Computed values

PBEsol run on Ti4PtNiAl6 (space group Imm2), +1% biaxial strain in the (001) plane, other dimensions held finished: density of states within about 0.4 eV of the Fermi level = 0.723 states/eV per atom, energy relative to the unstrained cell = 2.910 meV/atom, mean in-plane stress, positive in tension = 2.979 GPa
r2SCAN run on Lu3PbC (space group Pm-3m), on the lattice of Lu3SnC finished: density of states within about 0.2 eV of the Fermi level = 0.411 states/eV per atom, shear modulus (Hill average) = 72.92 GPa, Young's modulus (Hill average) = 175.8 GPa, elastic constant C11 = 213.5 GPa, elastic constant C12 = 42.69 GPa, elastic constant C44 = 65.61 GPa
HSE06 run on Ni6CuAgAl4 (space group I4/mmm) finished: density of states within about 0.4 eV of the Fermi level = 0.322 states/eV per atom
HSE06 run on Ba₃O₆Se (space group R3̄) finished: calculated band gap = 4.79 eV
mBEEF run on Co₆NiSi₂Sn₂ (space group P3m1), fixed Co₆NiGe₂Si₂ cell finished: density of states within about 0.4 eV of the Fermi level = 0.571 states/eV per atom, spin polarisation near the Fermi level = -16.12 %, largest spin moment on one atom = 1.501 μB
PBEsol run on C₂NiU (space group P4/nmm) finished: energy of formation = -0.17 eV per atom
HSE06+BSE run on O₃PbTi (space group R3c) finished: reflectance at 589 nm = 21.92 %, refractive index at 589 nm = 2.760 [lab value: O3PbTi (tetragonal, P4mm): refractive index 2.75 (at 589 nm)]
rev-vdW-DF2+U run on BrCrI₂ (space group Cmcm) (remark: not the ground state; doubtful: it includes the strain energy of another functional's geometry) finished: energy relative to the Ama2 structure = -4.43 meV/atom
revM06 run on F₈Ge₂Zr (space group C2/m), uniaxial [010] strain of +1% finished: calculated band gap = 7.60 eV
LDA+U run on CoCl2 (space group P-3m1) (remark: doubtful: it includes the strain energy of another functional's geometry) finished: energy relative to the R-3m structure = -0.17 meV/atom
r2SCAN run on Al₂Nb₃ (space group P4/mbm), at 10 GPa finished: density of states within about 0.2 eV of the Fermi level = 0.354 states/eV per atom
r2SCAN run on Ga₄Sb₂SeSn (space group I4̄2m) finished: shear modulus (Hill average) = 30.91 GPa, Young's modulus (Hill average) = 77.15 GPa, elastic constant C11 = 79.58 GPa, elastic constant C12 = 37.99 GPa, elastic constant C13 = 35.92 GPa
HSE06 run on SSeSn (space group Pm) finished: calculated smallest direct gap = 1.454 eV
MACE-MPA-0 (machine-learned potential) run on Ag₂AlBaMg (space group I4̄m2) finished: bulk modulus = 35 GPa
LDA run on CHf₂N₄ (space group P3̄m1), biaxially strained by +3% in the (0001) plane (remark: doubtful) finished: hole mass (harmonic mean over directions) = 1.491 m_e
r2SCAN run on AgAu₃In₃Sb₂ (space group I4̄m2), biaxially strained by -2% in the (110) plane finished: strain normal to the (110) plane = 2.962 %
PET-OMat-S (machine-learned potential) run on IrNbSi (space group F4̄3m) finished: lowest optical phonon at the zone centre (negative if imaginary) = 236.8 cm⁻¹
PET-MAD-S 1.6 (machine-learned potential) run on In3AuAl2Sb6 (space group Pmm2) finished: bulk modulus = 48 GPa
PBEsol run on HgCuBrI (space group P3m1) finished: density of states within about 0.2 eV of the Fermi level = 0.886 states/eV per atom, mean Fermi velocity = 2.142 10⁵ m/s
PET-OMat-S (machine-learned potential) run on AgAuBa₄N₂Rh₂ (space group P4/mmm), P4/mmm-ordered, unlike-pair fraction 0% finished: volume = 25.9 Å³ per atom
PBEsol run on BaPtCdGa2 (space group I-4m2), -1.5% uniaxial strain along [110] finished: volume = 22.2 Å³ per atom
PBEsol run on Fe₅NiPt₄ (space group P4/mmm), uniaxial [001] strain of -1.5% finished: density of states within about 0.2 eV of the Fermi level = 0.724 states/eV per atom, spin polarisation near the Fermi level = -42.38 %, largest spin moment on one atom = 2.870 μB, uniaxial stress, positive in tension = -3.474 GPa
SCAN run on NbSi₄Ti (space group F222), uniaxial [010] strain of -3.6% finished: density of states within about 0.2 eV of the Fermi level = 0.244 states/eV per atom
LDA run on Cu₄PdSn (space group F4̄3m) (remark: doubtful: it includes the strain energy of another functional's geometry) finished: energy of formation = -0.06 eV per atom
r2SCAN run on ordered Mo₃Sn₀.₅Si₀.₅ (space group P4/mmm) finished: density of states within about 0.2 eV of the Fermi level = 0.759 states/eV per atom, shear modulus (Hill average) = 66.73 GPa, Young's modulus (Hill average) = 182.9 GPa, elastic constant C11 = 330.0 GPa, elastic constant C12 = 182.1 GPa, elastic constant C13 = 197.8 GPa
rSCAN run on FeGeIrMo (space group F4̄3m) (remark: not the ground state) finished: density of states within about 0.2 eV of the Fermi level = 0.714 states/eV per atom, mean Fermi velocity = 2.615 10⁵ m/s, spin polarisation near the Fermi level = 63.52 %, largest spin moment on one atom = 2.876 μB
HSEsol run on chalcopyrite As₂SiZn, (110) biaxial strain, ε∥ = -3.6%, ε⊥ = 0 finished: calculated band gap = 1.33 eV [lab value: unstrained As2SiZn (I-42d): band gap 1.7 eV]
MACE-MPA-0 (machine-learned potential) run on Fe₅Mn₃ (space group I4/mmm) finished: bulk modulus = 107 GPa
HSE06 run on FeNiPd₂ (space group P2/m) finished: density of states within about 0.2 eV of the Fermi level = 0.303 states/eV per atom, spin polarisation near the Fermi level = -33.29 %, largest spin moment on one atom = 3.445 μB
LDA run on FeGe₂Mg₆ (space group P6̄2m), biaxially strained by -4.5% in the (112̄0) plane finished: net moment = 0.20 μB per atom
PBEsol run on NbPt (space group Pnma) finished: density = 14.72 g/cm³, mean distance to the nearest neighbour = 2.641 Å, lattice constant a = 10.64 Å, lattice constant b = 4.374 Å, lattice constant c = 5.585 Å, mean distance from the Pt site to its first shell of neighbours = 2.853 Å
PBEsol run on Sr4Ga6O12S (space group I-43m) finished: onset of strong absorption (10 per μm) = 4.159 eV, reflectance at 589 nm = 9.303 %, refractive index at 589 nm = 1.878, extinction coefficient at 589 nm = 0.000, refractive index at 193 nm = 1.707, extinction coefficient at 193 nm = 0.564